When Al$_{4}$NP$_{2}$Sb [Pm] is calculated with r2SCAN, the volume is 19.3 Å³/atom.

We ran r2SCAN+D3(BJ) on Ti$_{3}$S$_{4}$SeTe [P3m1] and found that its volume is 20.7 Å³/atom.

We ran HSE06 on chalcopyrite magnesium silicon phosphide (-1.5% uniaxial strain along [110]) and found that its mean transverse strain is 0.549 %.

When V5Ge3 [P63/mcm] is calculated with r2SCAN (remark: doubtful), the calculated band gap is 0.00 eV. Experiment gives V5Ge3 (I4/mcm) a band gap of 0 eV (metallic, no gap).

When MnAg$_{2}$SiS$_{4}$ [I$\bar{4}$2m] (spins 120° spiral) is calculated with r2SCAN, the calculated band gap is 1.77 eV.

When Nb2VMn3 [P63/mmc] (spins parallel) is calculated with HSE06, the calculated band gap is 0.00 eV.

We ran PET-OMat-S (machine-learned potential) on Pt$_{2}$CeMgP$_{2}$ [P$\bar{3}$m1] and found that its lowest optical phonon at the zone centre (negative if imaginary) is 59.55 cm⁻¹.

When CdGa4Se7 [C2/c] is calculated with MACE-MPA-0 (machine-learned potential), the formation energy is -0.55 eV/atom.

When InSc$_{2}$YN$_{4}$ [P2/m] is calculated with PBEsol, the hole mass (harmonic mean over directions) is 0.397 m_e, the shear modulus (Hill average) is 125.2 GPa, the Young's modulus (Hill average) is 308.1 GPa, the Poisson's ratio (Hill average) is 0.230 and the longitudinal speed of sound in a polycrystal is 7.785 km/s.

When VNa$_{2}$CsSe$_{4}$ [I$\bar{4}$2m] is calculated with r2SCAN, the formation energy is -1.15 eV/atom.

When K$_{2}$SI$_{3}$Br$_{3}$ [Fmm2] is calculated with HSE06, the lattice constant a is 10.71 Å, the lattice constant b is 10.99 Å, the lattice constant c is 10.96 Å, the density is 3.762 g/cm³, the mean distance to the nearest neighbour is 2.850 Å and the shortest distance from I to its first shell of neighbours is 2.645 Å.

We ran SG4 on HgIr$_{7}$ [Fm$\bar{3}$m] (on the lattice of Ir7In) and found that its shear modulus (Hill average) is 172.1 GPa, its Young's modulus (Hill average) is 444.5 GPa, its elastic constant C11 is 521.7 GPa, its elastic constant C12 is 271.6 GPa, its elastic constant C44 is 213.2 GPa and its Poisson's ratio (Hill average) is 0.291.

We ran PET-MAD-S 1.6 (machine-learned potential) on Na$_{2}$CaI$_{4}$ [C2/m] and found that its volume is 37.9 Å³/atom.

When PtFe$_{2}$ [P$\bar{3}$m1] is calculated with MEAM (force field), the volume is 12.7 Å³/atom.

When Ge$_{2}$SnS$_{3}$ [P$\bar{3}$m1] is calculated with PBEsol, the bulk modulus is 68 GPa.

When TiZrHf$_{6}$N$_{2}$ [P4/mmm] is calculated with r2SCAN, the calculated band gap is 0.00 eV.

When SnPbAl$_{2}$Rb$_{2}$ [P4mm] is calculated with vdW-DF2 (remark: doubtful), the density of states within about 0.2 eV of the Fermi level is 0.204 states/eV per atom.

When InNiMg$_{5}$ [P4/mmm] is calculated with MACE-MPA-0 (machine-learned potential), the lowest optical phonon at the zone centre (negative if imaginary) is 92.44 cm⁻¹.

We ran r2SCAN on Sc3CuO [Cmcm] (at 4.5 GPa) and found that its longest distance from Cu to its first shell of neighbours is 2.956 Å and its change in volume is -3.862 %.

When Ir$_{3}$CoRh$_{4}$Mn$_{4}$Si$_{4}$ [P$\bar{4}$3m] is calculated with HSE06 (remark: doubtful: it includes the strain energy of another functional's geometry), the formation energy is -0.78 eV/atom.

When Fe$_{4}$STe$_{3}$ [P4mm] is calculated with vdW-DF-cx, the density of states within about 0.2 eV of the Fermi level is 0.885 states/eV per atom, the spin polarisation near the Fermi level is 23.43 % and the largest spin moment on one atom is 2.265 μB.

We ran r2SCAN-L on Fe$_{3}$CrHf$_{4}$ [P4/mmm] (remark: doubtful: it includes the strain energy of another functional's geometry) and found that its formation energy is -0.19 eV/atom.

We ran HSE06 on MoNi$_{2}$Te$_{6}$ [C2/m] (remark: not the ground state; doubtful: the cells may differ in a second way, such as a distortion that only some of them made, so their differences needn't come from the stated change) and found that its density of states within about 0.2 eV of the Fermi level is 0.291 states/eV per atom and its largest spin moment on one atom is 2.281 μB.

When manganese pyrophosphate (Mn$_{2}$P$_{2}$O$_{7}$) [P2$_{1}$/c] is calculated with PBEsol+U, the mean electron effective mass is 0.45 m_e.

When carbon dioxide (CO$_{2}$) [Cmce] is calculated with optB88-vdW, the bulk modulus is 12 GPa. In the lab, CO2 (Pa-3) shows a bulk modulus of 8 GPa (from measured speeds of sound).

We ran HSE06 on Hg$_{4}$S$_{3}$Se [P$\bar{4}$m2] and found that its calculated smallest direct gap is 0.277 eV.

We ran HSE06 on Mg$_{3}$Cd$_{3}$S$_{2}$Se$_{4}$ [P3m1] (-2% uniaxial strain along [11-20]) and found that its lattice constant a is 4.230 Å, its lattice constant c is 20.62 Å, its density is 4.168 g/cm³, its mean distance to the nearest neighbour is 2.543 Å, its shortest distance from Mg to its first shell of neighbours is 2.441 Å and its longest distance from Mg to its first shell of neighbours is 2.580 Å.

We ran PBEsol on Cd5ZnS4Te2 [P3m1] and found that its volume is 26.7 Å³/atom.

When Au$_{2}$Co$_{7}$ [P$\bar{3}$1m] is calculated with PBEsol+SOC, the net magnetic moment is 1.29 μB/atom.

We ran OFR2 on NaAgMnTe2 [Cm] (at 1.5 GPa) and found that its net magnetic moment is 0.00 μB/atom.

When Pd$_{4}$AuY [F$\bar{4}$3m] is calculated with PET-OMat-S (machine-learned potential), the longitudinal speed of sound in a polycrystal is 4.205 km/s, the transverse speed of sound in a polycrystal is 2.101 km/s and the elastic Debye temperature is 269.0 K.

We ran BEEF-vdW on SnLa [Pm$\bar{3}$m] and found that its volume is 31.7 Å³/atom.